Calculated properties

Within LAK, TiCoNiAl [P4mm] is found to have an electronic DOS in a window of about ±0.2 eV centered on the Fermi energy of 0.403 states/eV per atom, a mean Fermi velocity ⟨vF⟩ of 4.493 10⁵ m/s, a DOS spin polarization near EF of 32.30 % and a highest spin moment of any atom of 1.413 μB.

Within SCAN, cubic In [No. 221] is found to have an electronic DOS in a window of about ±0.2 eV centered on the Fermi energy of 0.510 states/eV per atom, a mean Fermi velocity ⟨vF⟩ of 13.83 10⁵ m/s, a C11 of 73.21 GPa, a C12 of 16.79 GPa and a C44 of -5.39 GPa.

orthorhombic ordered W₀.₆Mo₀.₄N [No. 38] was studied in WC, where its electronic DOS in a window of about ±0.2 eV centered on the Fermi energy equals 0.510 states/eV per atom.

cubic AlCo [No. 198] was studied in GGA-PBE, where its electronic DOS in a window of about ±0.2 eV centered on the Fermi energy equals 0.796 states/eV per atom, its DOS spin polarization near EF equals -10.28 % and its highest spin moment of any atom equals 0.372 μB.

Within r2SCAN meta-GGA, orthorhombic Sn₂Cu₃Ag₃ [No. 25] (+1.5% isotropic strain within the (100) plane) is found to have an electronic DOS in a window of about ±0.2 eV centered on the Fermi energy of 0.267 states/eV per atom and an average of the two in-plane principal stresses (tension taken as positive) of 1.080 GPa.

Within rSCAN, AgCu2Sn [P-6m2] (+1.6% biaxial strain in the (0001) plane, other dimensions held) is found to have an electronic DOS in a window of about ±0.2 eV centered on the Fermi energy of 0.403 states/eV per atom and a mean Fermi velocity ⟨vF⟩ of 9.622 10⁵ m/s.

orthorhombic ordered W₀.₃₇₅Mo₀.₆₂₅ [No. 35] was studied in WC, where its electronic DOS in a window of about ±0.2 eV centered on the Fermi energy equals 0.597 states/eV per atom.

rhombohedral Mn₃Te₄ [No. 166] (cell parameters taken from Pt₃Te₄) was studied in r2SCAN+rVV10, where its electronic DOS in a window of about ±0.2 eV centered on the Fermi energy equals 0.568 states/eV per atom, its DOS spin polarization near EF equals 25.06 % and its highest spin moment of any atom equals 3.739 μB.

tetragonal CrTi₂B₂ [No. 127] was studied in r2SCAN meta-GGA, where its electronic DOS in a window of about ±0.2 eV centered on the Fermi energy equals 0.525 states/eV per atom.

Within GFN1-xTB (tight binding), hexagonal SiC [No. 187] is found to have an electronic DOS in a window of about ±0.2 eV centered on the Fermi energy of 0.405 states/eV per atom, a mean Fermi velocity ⟨vF⟩ of 5.684 10⁵ m/s and an energy relative to the R3m phase of 1356 meV/atom.

Within rev-vdW-DF2, a freestanding sheet of Zr₃Se₄Te₂ (cell parameters taken from Pt₃Se₄Te₂) is found to have an electronic DOS in a window of about ±0.2 eV centered on the Fermi energy of 0.169 states/eV per atom.

Ta2WC3 [P-3m1] was studied in GGA-PBE, where its electronic DOS in a window of about ±0.2 eV centered on the Fermi energy equals 0.376 states/eV per atom.

tetragonal Ni₃Co₃Fe₂ [No. 115] was studied in GGA-PBE, where its electronic DOS in a window of about ±0.2 eV centered on the Fermi energy equals 0.779 states/eV per atom, its DOS spin polarization near EF equals -57.22 % and its highest spin moment of any atom equals 2.760 μB.

Within r2SCAN meta-GGA, trigonal FeCoNa₂O₄ [No. 164] (remark: doubtful) is found to have an electronic DOS in a window of about ±0.2 eV centered on the Fermi energy of 0.439 states/eV per atom and a DOS spin polarization near EF of 13.07 %.

Within PBE+D3(BJ), orthorhombic GeSi₃C₃Sn [No. 25] (-1.5% strain applied along the [100] axis) is found to have an electronic DOS in a window of about ±0.2 eV centered on the Fermi energy of 0.160 states/eV per atom.

Within GGA-PBEsol, rock-salt HfN (at a pressure of 3 GPa) is found to have an electronic DOS in a window of about ±0.2 eV centered on the Fermi energy of 0.297 states/eV per atom, a mean Fermi velocity ⟨vF⟩ of 11.14 10⁵ m/s, an isotropically averaged Drude plasma energy of 9.419 eV and a mean ρ0 × λ over crystal directions of 6.447 10⁻¹⁶ Ω m². Experimentally, HfN (Fm-3m) has a plasma energy of 8.09 eV (film, 295 K, Drude-Lorentz fit to published optical spectra).